Simulation summary

Compound  Symmetry  experiment  Functional  Result
B₄C  Cm  B4C (B4C type, R-3m): thermal conductivity 27 W/(m K)  Boltzmann equation in r2SCAN  share of the lattice thermal conductivity that is tunnelling between modes at 300 K by the Boltzmann equation in r2SCAN 0.21 %; ratio of the best direction's lattice thermal conductivity to the worst's at 300 K by the Boltzmann equation in r2SCAN 1.16; lattice thermal conductivity in its worst direction at 300 K by the Boltzmann equation in r2SCAN 144.21 W/(m K); mean width of the phonons, as a share of their frequency, at 300 K by the Boltzmann equation in r2SCAN 0.18 %; mean lattice thermal conductivity in r2SCAN at 300 K 154.9 W/(m K)
Zn₃BeTe₄  P4̄3m  -  Boltzmann equation in r2SCAN+rVV10  share of the lattice thermal conductivity that is tunnelling between modes at 300 K by the Boltzmann equation in r2SCAN 0.91 %; ratio of the best direction's lattice thermal conductivity to the worst's at 300 K by the Boltzmann equation in r2SCAN 1.00; lattice thermal conductivity in its worst direction at 300 K by the Boltzmann equation in r2SCAN 16.45 W/(m K); mean width of the phonons, as a share of their frequency, at 300 K by the Boltzmann equation in r2SCAN 0.67 %; mean lattice thermal conductivity at 300 K by the Boltzmann equation in r2SCAN 16.45 W/(m K); mean lattice thermal conductivity in r2SCAN with dispersion forces at 300 K in grains of 20 nm 2.83 W/(m K)
Zn₂Sn₂AsP₃  C2  ZnSnP1.5As0.5 (alloy, I-42d): thermal conductivity 2.2 W/(m K) (300 K, flash thermal diffusivity)  Boltzmann equation in r2SCAN  share of the lattice thermal conductivity that is tunnelling between modes at 300 K by the Boltzmann equation in r2SCAN 0.27 %; ratio of the best direction's lattice thermal conductivity to the worst's at 300 K by the Boltzmann equation in r2SCAN 1.11; lattice thermal conductivity in its worst direction at 300 K by the Boltzmann equation in r2SCAN 24.42 W/(m K); mean width of the phonons, as a share of their frequency, in r2SCAN at 300 K 0.6 %; mean lattice thermal conductivity at 300 K by the Boltzmann equation in r2SCAN 25.64 W/(m K)
orthorhombic LaGaO₃  Pnma  -  Boltzmann equation in r2SCAN  share of the lattice thermal conductivity that is tunnelling between modes at 300 K by the Boltzmann equation in r2SCAN 12.57 %; ratio of the best direction's lattice thermal conductivity to the worst's at 300 K by the Boltzmann equation in r2SCAN 1.41; lattice thermal conductivity in r2SCAN at 300 K in the worst direction 3.87 W/(m K); mean width of the phonons, as a share of their frequency, at 300 K by the Boltzmann equation in r2SCAN 3.04 %; mean lattice thermal conductivity at 300 K by the Boltzmann equation in r2SCAN 4.76 W/(m K)
normal spinel MgAl₂O₄  -  thermal conductivity 15.1 W/(m K) (spinel, ceramic)  Boltzmann equation in r2SCAN  share of the lattice thermal conductivity that is tunnelling between modes at 300 K by the Boltzmann equation in r2SCAN 3.40 %; ratio of the best direction's lattice thermal conductivity to the worst's at 300 K by the Boltzmann equation in r2SCAN 1.00; lattice thermal conductivity in its worst direction at 300 K by the Boltzmann equation in r2SCAN 35.72 W/(m K); mean width of the phonons, as a share of their frequency, at 300 K by the Boltzmann equation in r2SCAN 0.77 %; mean lattice thermal conductivity in r2SCAN at 300 K 35.72 W/(m K)
In₂TeS₄  I4/m  -  Boltzmann equation in r2SCAN+rVV10  share of the lattice thermal conductivity that is tunnelling between modes at 300 K by the Boltzmann equation in r2SCAN 3.00 %; ratio of the best direction's lattice thermal conductivity to the worst's at 300 K by the Boltzmann equation in r2SCAN 1.14; lattice thermal conductivity in its worst direction at 300 K by the Boltzmann equation in r2SCAN 3.97 W/(m K); mean width of the phonons, as a share of their frequency, at 300 K by the Boltzmann equation in r2SCAN 2.90 %; mean lattice thermal conductivity in r2SCAN with dispersion forces at 300 K 4.16 W/(m K)
CdBeTe₂  I4̄2d  -  Boltzmann equation in r2SCAN  share of the lattice thermal conductivity that is tunnelling between modes at 300 K by the Boltzmann equation in r2SCAN 1.50 %; ratio of the best direction's lattice thermal conductivity to the worst's at 300 K by the Boltzmann equation in r2SCAN 1.16; lattice thermal conductivity in its worst direction at 300 K by the Boltzmann equation in r2SCAN 5.84 W/(m K); mean width of the phonons, as a share of their frequency, at 300 K by the Boltzmann equation in r2SCAN 0.83 %; mean lattice thermal conductivity at 300 K by the Boltzmann equation in r2SCAN 6.46 W/(m K)
Mg₃Ga₂S₆  R3  -  Boltzmann equation in r2SCAN  share of the lattice thermal conductivity that is tunnelling between modes at 300 K by the Boltzmann equation in r2SCAN 2.41 %; ratio of the best direction's lattice thermal conductivity to the worst's at 300 K by the Boltzmann equation in r2SCAN 1.01; lattice thermal conductivity in its worst direction at 300 K by the Boltzmann equation in r2SCAN 6.16 W/(m K); mean width of the phonons, as a share of their frequency, at 300 K by the Boltzmann equation in r2SCAN 1.35 %; mean lattice thermal conductivity in r2SCAN at 300 K 6.2 W/(m K)